Calculated properties

We ran DFT-LDA on HfZrTiSe4S2 (space group Cm) (remark: doubtful: it includes the strain energy of another functional's geometry) and found that its formation enthalpy is -1.37 eV atom⁻¹.
When SrPdCu2 (space group R-3m) is calculated with r²SCAN, the volumetric mass density is 6.484 g/cm3, the mean NN distance is 2.614 Å, the lattice constant a is 4.309 Å, the cell parameter along the c axis is 15.34 Å and the ⟨d_NN⟩ (Pd site, 6-fold coordination) is 2.514 Å.
When AuCu4Ag (space group F-43m) is calculated with PET-OMat-S (machine-learned potential), the volume per atom is 13.9 Å^3/atom.
When Mg2TiO4 (space group C2/m) (on the lattice of Mg2HfO4) is calculated with LDA+U, the calculated lowest direct band-gap energy E_dir is 2.920 eV.
When θ-Al2O3 (space group C2/m) (+1.6% uniaxial strain along [100]) is calculated with PET-OMAD-S (machine-learned potential), the energy relative to the unstrained structure is 1.405 meV/atom and the σ (uniaxial, tension positive) is 3.018 GPa.
We ran GGA-PBEsol on magnesium metavanadate (space group C2/m) and found that its volumetric mass density is 3.116 g/cm3, its mean NN distance is 1.737 Å, its lattice constant a is 9.873 Å, its b is 3.460 Å, its cell parameter along the c axis is 7.001 Å and its lattice angle β of the conventional cell is 98.07 deg. In experiments on it, a = 9.279, b = 3.502, c = 6.731 Å (powder, X-ray diffraction, on the paper's own axes).
We ran AM05 on InGa3Al2Sb6 (space group Cm) (remark: doubtful: it includes the strain energy of another functional's geometry) and found that its formation enthalpy is -0.10 eV atom⁻¹.
We ran GGA-PBEsol on K2Na2SiO4 (space group C2/m) (remark: doubtful) and found that its hole effective mass m_h* harmonically averaged over directions is 0.839 m_0.
We ran PET-OMAD-S (machine-learned potential) on Ca2CdAl7 (space group P4mm) and found that its formation enthalpy is -0.19 eV atom⁻¹.
We ran MACE-MPA-0 (machine-learned potential) on FeInF6 (space group R-3) (remark: not the ground state) and found that its stiffness matrix element C44 is 40.04 GPa, its ν (Hill average) is 0.031, its polycrystalline longitudinal sound velocity is 4.071 km s⁻¹, its transverse elastic wave velocity in the polycrystal is 2.833 km s⁻¹ and its elastic-constant Debye temperature T_D is 366.5 K.
We ran DFT-LDA on titanium disulphide (space group P63mc) and found that its volume per atom is 17.7 Å^3/atom. Experimentally, TiS2 (C2/m) has a volume of 39.12 Å³/atom (diffraction).
When Zn3AsCl2I (space group Pm) (on the lattice of Zn3PCl2I) is calculated with GGA-PBEsol (remark: without LO-TO splitting), the maximum zone-center phonon frequency (no LO-TO splitting) is 303 cm-1.